TlPSe2S (Immm, no. 71) | r2SCAN | formation energy: -0.32 eV per atom
AgRhO<sub>2</sub> (R-3m), temperature: 300 | Boltzmann equation in PET-MAD, on a structure that the potential relaxed and DFT didn't | direction-averaged lattice thermal conductivity at 300 K from the phonon BTE with a machine-learning interatomic potential: 56.11 W/(m·K) | highest principal lattice thermal conductivity at 300 K from the Peierls–Boltzmann equation with a machine-learned force field: 63.24 W/(m·K) | lowest directional lattice thermal conductivity at 300 K from the Boltzmann transport equation with a machine-learning interatomic potential: 41.86 W/(m·K) | κ<sub>L</sub>,max/κ<sub>L</sub>,min at 300 K (MLIP, BTE): 1.51 | mean lattice contribution to the thermal conductivity at 300 K with all elements monoisotopic (Boltzmann equation, machine-learnt potential): 56.83 W/(m·K) | MLIP-BTE average phonon linewidth normalized by frequency at 300 K: 0.8 %
Na<sub>3</sub>AgBr<sub>4</sub> (Pm-3m) | HSE06 | calculated E<sub>g</sub>: 2.68 eV
Zr2Re12P7 (P-6) | PBEsol | volume: 14.3 Å^3/atom
RbB<sub>2</sub>F<sub>7</sub> (P1) | r²SCAN+rVV10 | lowest zone-center optical phonon frequency: 35 cm-1 | highest Γ-point phonon frequency including LO–TO splitting: 1303 cm-1
antiperovskite Sc<sub>3</sub>SnC | PBE | magnetic moment: 0.00 μ_B/atom
CaF2-type NiSi<sub>2</sub> | phonons alone in PBEsol, at 300 K | electronic mean free path ℓ at T = 300 K: 13.6 nm
LiMg<sub>2</sub>Ga (Fm-3m) | r2SCAN | photon-energy span of the hyperbolic band: 0.00 eV | CIELAB chroma: 4 | CIE 1976 lightness (L*): 89 | a*: -2 | colour coordinate b*: -4 | lowest plasma energy ħω_p over all polarisations: 3.79 eV
NaSn<sub>2</sub>As<sub>2</sub> (R-3m) | r2SCAN | maximum phonon frequency ω<sub>max</sub> at the Gamma point (no NAC): 211 cm-1 | minimum optical vibrational frequency: 27 cm-1 | Na vibrational wavenumber (in phase with its own images): 123 cm-1; vs experimental value: highest zone-centre phonon 228 cm⁻¹ (rhombohedral layered Zintl phase, polarized Raman)
CaTiO<sub>3</sub> (R-3) | r2SCAN | formation energy: -3.40 eV per atom; vs experimental value: CaTiO3 (Pnma): formation enthalpy -397.4 kcal/mol
CaHgOBr2 (P21/m) | r2SCAN | formation energy: -1.66 eV per atom
PbAs<sub>2</sub>O<sub>6</sub> (P-31m) | HSE06 | calculated lowest direct bandgap: 4.24 eV